Computed values

| compound | space group | method | remark | volume [Å³ per atom] | expt. |
|---|---|---|---|---|---|
| In1 La2 Zn1 | P4/mmm | r²SCAN+SOC | - | 28.7 | - |
| Al2 B2 Ga1 N5 | Imm2 | r2SCAN | - | 8.6 | - |
| Ni7 Zn3 | C2/m | r2SCAN | doubtful | 11.1 | - |
| Cd2 Cu4 Hf1 S8 Sn1 | Amm2 | r2SCAN | - | 21.1 | - |
| Cl1 O3 Tl1 | R3m | BEEF-vdW | doubtful: it relaxed to a cell whose proportions differ from the given one's by over 8% | 20.1 | - |
| Ag3 Cu1 La1 Si2 | Pm | r2SCAN | - | 18.3 | - |
| Sn1 Te1 | Fmmm | rVV10 | doubtful: it relaxed to a cell whose proportions differ from the given one's by over 8% | 34.7 | Sn1 Te1 (Fm-3m): volume = 31.45 Å³/atom (diffraction) |
| Cd3ZnS3Se | Pmm2 | LDA | - | 23.0 | - |
| Na3LiPtO4 | Cm | MACE-MPA-0 (machine-learned potential) | - | 13.5 | - |
| Mo1 O4 Y1 | I4_1/amd | PBEsol | - | 14.1 | - |
| O8 Sn1 Ti3 | Immm | r2SCAN | - | 10.9 | - |
| Al2 Co3 W1 | P4/mmm | EAM (force field) | doubtful: it relaxed to a cell whose proportions differ from the given one's by over 8% | 13.9 | - |
| In1 S3 Y1 | Cm | rev-vdW-DF2 | - | 25.3 | - |
| Rh3 Sb1 Zn2 | P-3m1 | PET-OMAD-S (machine-learned potential) | - | 14.3 | - |
| TaNb5Ga2N2 | Amm2 | HSE06 | - | 14.3 | - |
| Ru5 Sc6 | Immm | r²SCAN+SOC | - | 17.7 | - |